r2SCAN+rVV10 with HSE06 band edges run on I41md NbAs(001) on C2/m Sc2Si2O7(010) (remark: this method failed a lab check: a barrier's change between two metals on one substrate) finished: electron barrier height = 3.50 eV, hole barrier height = 2.88 eV
HSE06 + spin-orbit coupling run on lithium lanthanum copper oxide (LiLa4CuO8) (space group Cmmm, No. 65), holes finished: (PF/τ)_max (300 K) = 14 ×10¹⁰ W/(m K² s), (PF/τ)_max (600 K) = 23 ×10¹⁰ W/(m K² s), (PF/τ)_max (900 K) = 28 ×10¹⁰ W/(m K² s)
r2SCAN + spin-orbit coupling run on RuBiSbO6 (space group P-31c, No. 163) finished: orbital magnetic moment of ruthenium with spins along c = -0.014 μB, orbital magnetic moment of oxygen with spins along c = 0.003 μB, orbital magnetic moment of ruthenium with spins along [1 −1 0] = 0.081 μB, orbital magnetic moment of oxygen with spins along [1 −1 0] = 0.003 μB
r2SCAN + spin-orbit coupling run on Sc2CoPt intermetallic (space group P4/mmm, No. 123) finished: MCA constant = -7.54 MJ/m³, magnetic anisotropy ΔE = -3.2 meV per magnetic atom
r²SCAN run on calcium ruthenium oxide (CaRuO3) (space group R-3c, No. 167) finished: spin wave stiffness parameter Dsw = 376 meV Å², magnetic exchange stiffness (Aex) = 5.3 pJ/m
r2SCAN + spin-orbit coupling run on Zr2CrIn intermetallic (space group P4/mmm, No. 123) finished: orbital magnetic moment of zirconium with spins along c = -0.011 μB, orbital magnetic moment of chromium with spins along c = -0.016 μB, orbital moment of Zr for a-axis magnetisation = -0.014 μB, orbital moment of Cr for a-axis magnetisation = -0.013 μB
r2SCAN+rVV10 run on HfO2(001) (P42/nmc) grown on In2Ge2O7(010) (C2/m) finished: work of separation per unit area = 1.76 J/m^2, interface dipole = 0.60 eV
r2SCAN with HSE06 band edges run on MgTa2O6 (space group Pbcn), W on Ta's site, in the growth that favours it most finished: energy of defect formation with the Fermi level at the gap centre = -0.51 eV
GW (G₀W₀@r2SCAN) run on barium silver tin sulfide (BaAg2SnS4) (space group I222, No. 23) finished: calculated bandgap energy = 1.74 eV; vs measured: band gap 1.77 eV (powder, UV-Vis-NIR diffuse reflectance)
r2SCAN + spin-orbit coupling run on hafnium aluminum carbide (HfAl4C4) (space group P-3m1, No. 164), holes (remark: The undoped crystal's own electrons and holes change the coefficient by 10 μV/K or more up to 10²¹ per cm³ at 300 K, up to 10²¹ at 600 K and up to 10²¹ at 900 K, and the second set's often at heavier doping and lower temperature too. Those values, of which some even have their sign reversed, hang on the overlap, and on giving electrons and holes the same relaxation time. r2SCAN can close a real gap) finished: (PF/τ)_max (300 K) = 0.20 ×10¹⁰ W/(m K² s), (PF/τ)_max (600 K) = 0.57 ×10¹⁰ W/(m K² s), (PF/τ)_max (900 K) = 0.91 ×10¹⁰ W/(m K² s)
r²SCAN run on HfO2 (space group P21/c), W migration by the interstitial mechanism, monoclinic, charge +2 (remark: only the highest hops were relaxed with spin polarisation; At the saddle of hop 4 the triplet is lower still, by 0.07 eV, so the defect may change its spin there; If the spin changes on the way, to 2 unpaired electrons, the barrier in r2SCAN could be as low as 2.65 eV) finished: migration energy barrier E_mig (for transport at least along [1 0 1]) = 2.92 eV
r²SCAN run on Sr2Au3Zn6 intermetallic (space group P-62m, No. 189), 197Au Mössbauer spectroscopy finished: quadrupole splitting ΔEQ of Au = -2.40 mm/s, principal EFG component Vzz at the Au site = -19.9 ×10²¹ V/m², EFG asymmetry parameter η at the Au site = 0.93